{"formula": "La6ZnGaIn4", "sg": "I4/mmm", "xc": "DFT-HSE06", "volume [Å³ per atom]": 29.6}
{"formula": "AgAuIn2", "sg": "Amm2", "xc": "r2SCAN+SOC", "volume [Å³ per atom]": 21.0}
{"formula": "BeCdGeS2O2", "sg": "C2", "xc": "DFT-PBEsol", "hole mass (harmonic mean over directions) [m_e]": 0.686, "shear modulus (Hill average) [GPa]": 34.38, "Young's modulus (Hill average) [GPa]": 88.30, "highest zone-centre vibration of the computed cell [cm⁻¹]": 793.8, "energy of mixing from BeCdGeO4 and BeCdGeS4 in the I-4 structure [meV/atom]": 38.24, "Poisson's ratio (Hill average)": 0.284}
{"formula": "α-lead dioxide", "expt.": "PbO2 (P42/mnm): highest zone-centre phonon 653 cm⁻¹ (Raman)", "xc": "DFT-r2SCAN", "remark": "without LO-TO splitting", "top optical phonon [cm⁻¹]": 623}
{"formula": "SrCdCu4O6", "sg": "Pmm2", "case": "+2.4% biaxial strain in the (001) plane", "xc": "DFT-r2SCAN", "lowest optical phonon at the zone centre (negative if imaginary) [cm⁻¹]": 53.01}
{"formula": "Fr2AuScBr2Cl4", "sg": "I4/mmm", "xc": "DFT-PBEsol", "energy of formation [eV per atom]": -1.64}
{"formula": "Hg4RhNi", "sg": "I4/mmm", "xc": "DFT-HSE06", "computed band gap [eV]": 0.00}
{"formula": "Hg2Be3S2Te3", "sg": "Imm2", "xc": "BEEF-vdW", "computed band gap [eV]": 0.00}
{"formula": "Cu2CdSiSTeSe2", "sg": "Cm", "xc": "optB86b-vdW", "remark": "doubtful: it includes the strain energy of another functional's geometry", "energy of mixing from Cu2CdSiSTe3 and Cu2CdSiSSe3 in the Cm structure [meV/atom]": 4.747}
{"formula": "chalcopyrite zinc tin arsenide", "case": "-1% biaxial strain in the (001) plane", "xc": "DFT-PBEsol", "lowest optical phonon at the zone centre (negative if imaginary) [cm⁻¹]": 58.23}
{"formula": "LaSc2In3", "sg": "P4/mmm", "case": "on the lattice of LaY2In3", "xc": "DFT-PBEsol", "density of states within about 0.2 eV of the Fermi level [states/eV per atom]": 0.727}
{"formula": "CaZr2Ir2", "sg": "I4/mmm", "case": "+3% biaxial strain in the (001) plane", "xc": "DFT-HSE06", "computed band gap [eV]": 0.00}
{"formula": "GeSi8C", "sg": "R3m", "xc": "HSE12s", "computed band gap [eV]": 0.00}
{"formula": "Sn5S3Se2", "sg": "C2/m", "xc": "DFT-PBEsol", "volume [Å³ per atom]": 24.7}
{"formula": "Pt4CuAgGa2", "sg": "Cmmm", "xc": "DFT-HSE06", "computed band gap [eV]": 0.00}
{"formula": "NaLi5H4At2", "sg": "C222", "xc": "DFT-HSE06", "volume [Å³ per atom]": 15.8}
{"formula": "ZnZr3", "sg": "P-6m2", "xc": "HISS+SOC", "density of states within about 0.2 eV of the Fermi level [states/eV per atom]": 0.764, "mean Fermi velocity [10⁵ m/s]": 3.543}
{"formula": "ZnTe (zinc telluride)", "sg": "P6422", "case": "+1.5% uniaxial strain along [0001]", "xc": "DFT (LDA)", "lowest optical phonon at the zone centre (negative if imaginary) [cm⁻¹]": 35.92}
{"formula": "MgPt2In", "sg": "P4/mmm", "xc": "PET-MAD-S 1.6 (machine-learned potential)", "shear modulus (Hill average) [GPa]": 53.60, "Young's modulus (Hill average) [GPa]": 142.3, "elastic constant C11 [GPa]": 200.4, "elastic constant C12 [GPa]": 90.85, "elastic constant C13 [GPa]": 116.3, "elastic constant C33 [GPa]": 194.9}
{"formula": "SrS3 (strontium trisulfide)", "sg": "P-421m", "xc": "DFT-r2SCAN", "hole mass (harmonic mean over directions) [m_e]": 1.313}
{"formula": "PrTeF", "sg": "P4/nmm", "xc": "WC", "net moment [μB per atom]": 0.67}
{"formula": "Li2CdGeSe2Te2", "sg": "C2", "xc": "AM05", "volume [Å³ per atom]": 27.4}
{"formula": "TiZrTa2Ge2", "sg": "I4mm", "xc": "r2SCAN+SOC", "volume [Å³ per atom]": 17.9}
{"formula": "CaAuSb", "sg": "P63mc", "xc": "revTPSS", "remark": "doubtful: it includes the strain energy of another functional's geometry", "energy of formation [eV per atom]": -0.80}
{"formula": "CsCa2TaO5", "sg": "Immm", "case": "on the lattice of RbCa2TaO5", "xc": "r2SCAN+D3(BJ)-ATM", "remark": "without LO-TO splitting", "top optical phonon [cm⁻¹]": 743}
{"formula": "In6AsPS4", "sg": "C2/m", "xc": "PET-MAD-S 1.6 (machine-learned potential)", "bulk modulus [GPa]": 61}
{"formula": "MnRh2Ti", "sg": "Fm-3m", "case": "on the lattice of MnRh2Ga", "xc": "DFT-r2SCAN", "net moment [μB per atom]": 1.23}
{"formula": "Ba4SrO5", "sg": "I4/m", "xc": "evGW0@r2SCAN", "computed band gap [eV]": 3.54}
{"formula": "ScAgS2", "sg": "C2", "xc": "PET-OMAD-S (machine-learned potential)", "volume [Å³ per atom]": 18.9}
{"formula": "Mg4ZnS4Se", "sg": "R3m", "xc": "DFT (LDA)", "energy of formation [eV per atom]": -1.39}
{"formula": "LiHIBr", "sg": "Cm", "xc": "DFT (LDA)", "volume [Å³ per atom]": 22.9}
{"formula": "CdCrSn", "sg": "P4/nmm", "xc": "r2SCAN+rVV10", "density [g/cm³]": 7.427, "mean distance to the nearest neighbour [Å]": 2.852, "lattice constant a [Å]": 4.352, "lattice constant c [Å]": 6.683, "mean distance from the Cr site to its 12 nearest neighbours [Å]": 2.960}